Simulation summary

trigonal HfZr2Mn3 [P-3m1, #164], ferromagnetically ordered by DFT (PBEsol) → spin polarisation near the Fermi level -50.28 %, largest spin moment on one atom 0.917 μB
Co5GaAs [P4/mmm] by DFT (PBEsol) (remark: doubtful: it relaxed to a cell whose proportions differ from the given one's by over 8%) → formation energy 0.0 eV per atom
tetragonal Ag2O [P42/mnm, #136] by MACE-MPA-0 (machine-learned potential) → formation energy 0.0 eV per atom [experiment: Ag2O (Pn-3m): formation enthalpy = -31.05 kJ/mol, or -0.1073 eV/atom (298.15 K)]
tetragonal CoNi4Fe3 [I4/mmm, #139] by EAM (force field) → shear modulus (Hill average) 58.55 GPa, Young's modulus (Hill average) 155.3 GPa, highest zone-centre vibration of the computed cell 306.6 cm⁻¹, Poisson's ratio (Hill average) 0.327, longitudinal speed of sound in a polycrystal 5.163 km/s, transverse speed of sound in a polycrystal 2.620 km/s
MnCu2B4 [Immm] by DFT (PBEsol) → density 6.513 g/cm³, mean distance to the nearest neighbour 1.918 Å, lattice constant a 2.990 Å, lattice constant b 3.018 Å, lattice constant c 12.73 Å, mean distance from the Cu site to its 7 nearest neighbours 2.240 Å
rhombohedral MoIr [R-3m, #166] by DFT (PBEsol) → reflectance at 589 nm 68.27 %, refractive index at 193 nm 1.185
tetragonal CsKTl2Se4 [I422, #97], I422 chemical order, 100% hetero-pairs by hybrid DFT (HSE06) → theoretical band gap 2.0 eV
Al5As2Sb3 [R3m] by PET-MAD-S 1.6 (machine-learned potential) → shear modulus (Hill average) 31.18 GPa, Young's modulus (Hill average) 78.94 GPa, elastic constant C11 100.5 GPa, elastic constant C12 35.39 GPa, elastic constant C13 29.82 GPa, elastic constant C33 115.0 GPa
RbTaP2O8 [C2/m], +1% uniaxial strain along [001] by DD-RSH-CAM → theoretical band gap 7.3 eV
cubic Pd3In [Fm-3m, #225] by optB86b-vdW → formation energy -0.4 eV per atom [experiment: Pd3In (I4/mmm): formation enthalpy = -212.6 kJ/mol (powder, 320 K, liquid-tin solution calorimetry)]
cubic CrCl3 [Pm-3m, #221], in the MoCl3 lattice by PBEsol+SOC → net magnetic moment 0.8 μB per atom [experiment: unstrained CrCl3 (rhombohedral low-temperature phase, R-3): saturation moment per atom = 0.75 μB (in a saturating field, 2 K, magnetization)]
monoclinic GeH2Cl2 [C2/m, #12] by hybrid DFT (HSE06) (remark: doubtful) → hole mass (harmonic mean over directions) 3.319 m_e
triclinic SrCaMg4Cu4 [P-1, #2] by hybrid DFT (HSE06) → formation energy -0.1 eV per atom
tetragonal Ba3InO4F [I4/mcm, #140] by hybrid DFT (HSE06) → density 6.209 g/cm³, mean distance to the nearest neighbour 2.349 Å, lattice constant a 7.255 Å, lattice constant c 12.39 Å, mean distance from the In site to its 4 nearest neighbours 2.059 Å
orthorhombic C2H6Cl5TaTe [Cmc21, #36], at 4 GPa by rVV10 (remark: doubtful) → mean electron effective mass 2.76 electron masses
cubic KNbO3 [Pm-3m, #221], uniaxially strained by +2% along [001] by hybrid DFT (HSE06) → density 4.678 g/cm³, mean distance to the nearest neighbour 2.157 Å, shortest distance from K to its first shell of neighbours 2.805 Å, longest distance from K to its first shell of neighbours 2.838 Å, mean transverse strain -0.323 % [experiment: unstrained KNbO3 (cubic perovskite, Pm-3m): density = 4.634 g/cm³ (calculated from crystal structure)]